First-principles data

B1 strontium sulfide / GW (G0W0 from PBE) / theoretical E$_{g}$: 3.9 eV [expt.: band gap = 4.32 eV (an indirect gap, at an unstated temperature)]
monoclinic HfZrS$_{4}$ (space group P2$_{1}$/m), freestanding sheet, 1-layer slab / HSE06@PBE / theoretical E$_{g}$: 2.1 eV
YNbO4 (space group P21) / mBJ / theoretical E$_{g}$: 3.7 eV [expt.: YNbO4 (monoclinic fergusonite, C2/c): band gap = 4.56 eV (powder, 300 K, diffuse reflectance)]
rocksalt potassium hydride / HSE06 / theoretical E$_{g}$: 4.5 eV
Na2Zn (space group I4/mcm), (101) surface, 4.5 Å film / r²SCAN / theoretical E$_{g}$: 0.0 eV
(10$\bar{1}$0) hexagonal LaPtIn surface (space group P$\bar{6}$2m), film thickness 13.2 Å / PBEsol / theoretical E$_{g}$: 0.0 eV [expt.: bulk LaPtIn (P-62m): band gap = 0 eV (a metal, no gap)]
ScAlN2 (space group R-3m) / rev-vdW-DF2 / theoretical E$_{g}$: 0.8 eV
(100) monoclinic IrCoGeSi surface (space group P2$_{1}$), film thickness 9.2 Å / PBEsol / theoretical E$_{g}$: 0.0 eV
hexagonal MoGe (space group P6/mmm) / PBEsol / theoretical E$_{g}$: 0.0 eV
rhombohedral cadmium titanate / PBE / theoretical E$_{g}$: 3.1 eV [expt.: CdTiO3 (R-3): band gap = 3.98 eV (film, 125.07 nm, UV-Vis transmission)]
InAlN$_{2}$, thin film exposing the (11$\bar{2}$0) face, about 8 Å thick, orientation given in the ordered crystal's axes, with gallium in place of the outermost indium / PBE / theoretical E$_{g}$: 1.4 eV
CdCl2-type nickel iodide, freestanding sheet, 3-layer / PBEsol (remark: not the ground state; doubtful: so small a gap may close between the k-points) / theoretical E$_{g}$: 0.0 eV [expt.: NiI2 (R-3m): band gap = 2.03 eV (film, 1 layer, 2 K, scanning tunnelling spectroscopy)]
tetragonal CdPb$_{3}$O$_{4}$ (space group P4mm), freestanding sheet, 2-layer / HSE06@PBE / theoretical E$_{g}$: 2.5 eV
tetragonal Na$_{2}$BrF (space group P4/mmm) / r²SCAN / theoretical E$_{g}$: 5.4 eV
orthorhombic CoB (cobalt monoboride) (space group Cmcm), (010) surface plane, film thickness 3.6 Å / PBEsol / theoretical E$_{g}$: 0.0 eV [expt.: bulk CoB (Pnma): band gap = 0 eV (a metal, no gap)]
2H-tungsten disulfide, freestanding sheet, 2-layer / HSE06@PBE / theoretical E$_{g}$: 2.0 eV [expt.: WS2 (monolayer, P63/mmc): optical gap = 1.96 eV (monolayer, 300 K, photoluminescence)]
orthorhombic Si$_{5}$CGe$_{4}$ (space group Imm2) / HSE06+D3(BJ) (remark: doubtful: the step to a band edge, which was taken from another method's bands, may not hold here) / theoretical E$_{g}$: 0.0 eV
Mg$_{4}$ZnO$_{5}$, thin film exposing the (100) face, roughly 13 Å in thickness, a {211} face of the cubic parent, outermost magnesium substituted with tin / HSE06@PBE / theoretical E$_{g}$: 2.5 eV
WIrO4 (space group Cmmm), (100) surface, 6.5 Å film / PBEsol / theoretical E$_{g}$: 0.0 eV
Hf3GeSi2N8 (space group Pm) / PBE0@PBE / theoretical E$_{g}$: 4.0 eV
GeSiO4 (space group Pc) / PBEsol / theoretical E$_{g}$: 4.2 eV
monoclinic ZrSnS$_{4}$ (space group P2/m), freestanding sheet, 3-layer / rev-vdW-DF2 (remark: doubtful: the gap is so narrow that the bands may be crossed or inverted) / theoretical E$_{g}$: 0.1 eV
(100) tetragonal TiAu$_{3}$ surface (space group I4/mmm), film thickness 8.5 Å / revPBE / theoretical E$_{g}$: 0.0 eV
(010) m-zirconia surface, film thickness 5.2 Å / HSE06@PBE / theoretical E$_{g}$: 3.7 eV [expt.: bulk ZrO2 (P21/c): band gap = 5.5 eV]